Task: estimate the r²SCAN+rVV10 result for the neutral $\mathrm{O_{i}}$ defect in LiCr$_3$O$_8$ in Pnnm (simulation box of 48 atoms) (remark: not the ground state).
Answer: net spin moment of the cell 12 μB and largest spin moment on one atom 2.298 μB

Q: What does WC give for TiFe in R-3m?
A: The density of states within about 0.4 eV of the Fermi level is 0.388 states/eV per atom.

Q: What does LDA (VWN) give for the (11$\bar{2}$0) surface plane of Ag (elemental silver) in R$\bar{3}$m (4.3-Å-thick slab)?
A: The density of states within about 0.2 eV of the Fermi level is 0.256 states/eV per atom.

Task: estimate the DFT-r2SCAN result for IrPd$_2$Ni$_3$Si$_3$ in Amm2.
Answer: density 9.872 g/cm³, mean distance to the nearest neighbour 2.323 Å, lattice constant a 3.578 Å, lattice constant b 10.10 Å, lattice constant c 6.198 Å and mean distance from Pd to its 11 nearest neighbours 2.663 Å

Task: estimate the DFT-PBE result for the (110) surface of zinc-blende CdTe in F-43m (4.7 Å film).
Answer: ionization potential 5.40 eV
In the lab, it shows an ionisation energy of 5.78 eV ((110) face, photothreshold).

Task: estimate the DFT-PBEsol result for the $\mathrm{Cl_{Se}}$ defect in ordered CdSe$_{0.5}$Te$_{0.5}$ in P3m1 (1/9 substitution).
Answer: substitution energy 0.33 eV

Q: What does DFT-r2SCAN give for the $\mathrm{Cl_{Se}}$ defect in HfSn$_2$S$_5$Se in P3m1 (1/4 substitution) (remark: doubtful: it includes the strain energy of another functional's geometry)?
A: The substitution energy is -0.52 eV.

Q: What does DFT-PBEsol give for MgAl2 in P-3m1?
A: The lattice constant a is 2.976 Å, the lattice constant c is 14.21 Å, the density is 2.384 g/cm³, the mean distance to the nearest neighbour is 2.860 Å and the shortest distance between two atoms is 2.786 Å.

Task: estimate the DFT (LDA) result for ordered MgSe$_{0.25}$Te$_{0.75}$ in P3m1.
Answer: computed band gap 1.65 eV

Task: estimate the HSEsol result for the neutral $\mathrm{V_{Se}}$ defect (next to 3 W) in ordered Mo$_{0.5}$W$_{0.5}$Se$_2$ in P$\bar{6}$m2 (simulation box of 24 atoms).
Answer: computed widest gap near the Fermi level 1.056 eV and computed gap between filled and empty levels 1.056 eV
When Mo0.5W0.5Se2 (monolayer, P63/mmc) is measured, the optical gap is 1.57 eV (monolayer, 300 K, photoluminescence).

Q: What does MACE-MPA-0 (machine-learned potential) give for a neutral C interstitial in rock-salt InN in Fm-3m (32-atom cell, In-rich)?
A: The formation energy is 2.88 eV.

Task: estimate the PBEsol+U result for the neutral $\mathrm{V_{Ba}}$ defect in rhombohedral barium titanium oxide in R3m (simulation box of 35 atoms) (remark: doubtful).
Answer: net spin moment of the cell 1.911 μB

Q: What does r²SCAN+rVV10 give for the (010) surface of HfTiN in Cmmm (11.2 Å film) (remark: doubtful: it includes the strain energy of another functional's geometry)?
A: The surface energy is 3.09 J/m².

Task: estimate the SevenNet-0 (machine-learned potential) result for MgZnTi2O6 in R3.
Answer: volume 10.6 Å³ per atom

Q: What does DFT-r2SCAN give for ordered GeZr$_{0.5}$Ti$_{0.5}$O$_4$ in P2/m (remark: doubtful: it includes the strain energy of another functional's geometry)?
A: The formation energy is -2.64 eV per atom.

Q: What does DFT (LDA) give for the (11-20) surface of Al3NPAs in P3m1 (3.7 Å film)?
A: The computed smallest direct gap is 1.610 eV.